Crystal & Symmetry & System & Theory & Result & experiment \\
\hline
Ga1 Hf1 Pd1 Ru1(1 0 0) surface & I-4m2 & thickness t = 10.5 Å & r2SCAN+rVV10 & density of states N(E) averaged over approximately E$_F$ ± 0.2 eV 0.506 states/eV per atom & - \\
V2Rh3 & Immm & - & hybrid DFT (HSE06) & calculated band gap 0.00 eV & - \\
Cu4 K3 Na1 S4 & C2/m & - & PET-MAD-S 1.6+D3(BJ) (machine-learned potential) & enthalpy of formation -0.89 eV per atom & - \\
Hf2PbC & P63/mmc & P substituting for C, 1 in 8 & TM & density of states N(E) averaged over approximately E$_F$ ± 0.4 eV 0.395 states/eV per atom & - \\
vanadium pentoxide & P2$_1$/c & - & r2SCAN+D3(BJ) & atomic volume 14.3 Å^3/atom & V2O5 (Pmmn): volume 12.65 Å³/atom (diffraction) \\
CoNiCu3Al5 & P4mm & - & DFT (r2SCAN) & density of states N(E) averaged over approximately E$_F$ ± 0.4 eV 0.202 states/eV per atom; spin polarisation in the vicinity of the Fermi level 8.79 %; maximum local spin moment 0.861 μB & - \\
Al3 As4 Ga2 Sb1 & Imm2 & - & DFT-PBEsol & atomic volume 23.9 Å^3/atom & - \\
Ir1 Ni2 Ru4 & P3m1 & substitutional Mn impurity at the Ni site (site 4 of 4), doped with 25% manganese & LDA (VWN) & density of states N(E) averaged over approximately E$_F$ ± 0.4 eV 1.018 states/eV per atom & - \\